* orthorhombic ordered W₀.₈Mo₀.₂ in Fmmm, uniaxial strain ε = +2.4% along [010]: DFT-r2SCAN (remark: without LO-TO splitting) top zone-centre optical mode 237 cm^-1
* rhombohedral Mo₂SSe₂Te in R3m, (0001)-plane biaxial strain: -1.2%: rVV10 (remark: without LO-TO splitting) top zone-centre optical mode 406 cm^-1
* cubic Al₂Pt₆B in Fm3̄m: PET-MAD-S 1.6 (machine-learned potential) (remark: without LO-TO splitting) top zone-centre optical mode 687 cm^-1
* trigonal strontium phosphide (Sr₃P₂) in P3̄m1: DFT-PBEsol (remark: without LO-TO splitting) top zone-centre optical mode 226 cm^-1
* rhombohedral WY₆O₁₂ in R3̄, (112̄0) biaxial strain, ε_∥ = +3%, ε_⊥ = 0: DFT-r2SCAN (remark: without LO-TO splitting) top zone-centre optical mode 755 cm^-1
* Rb2NbF4 in I4/mmm, on the lattice of Cs2NbF4: PET-MAD-S 1.6 (machine-learned potential) (remark: without LO-TO splitting) top zone-centre optical mode 456 cm^-1
* hexagonal aluminum diboride (AlB₂) in P6/mmm, uniaxial strain ε = +2.4% along [112̄0]: DFT-HSE06 (remark: doubtful; without LO-TO splitting) top zone-centre optical mode 1012 cm^-1 [experiment: unstrained AlB2 (hexagonal AlB2-type, P6/mmm): highest zone-centre phonon = 980 cm⁻¹ (Raman scattering)]
* PoTeSe4 in P2/m, +5.4% shear strain between [100] and [010]: r²SCAN+D3(BJ) (remark: without LO-TO splitting) top zone-centre optical mode 214 cm^-1
* cubic AlRh₂Li in Fm3̄m: PET-OMat-S (machine-learned potential) (remark: without LO-TO splitting) top zone-centre optical mode 441 cm^-1
* monoclinic Fe₃Co₂ in C2/m, (001)-plane biaxial strain: +1.2%: MEAM (force field) (remark: without LO-TO splitting) top zone-centre optical mode 285 cm^-1
* trigonal Al₅InP₃N₃ in P3m1: DFT-r2SCAN (remark: without LO-TO splitting) top zone-centre optical mode 750 cm^-1
* Co2ZnGe2 in P-3m1: SevenNet-l3i5 (machine-learned potential) (remark: without LO-TO splitting) top zone-centre optical mode 315 cm^-1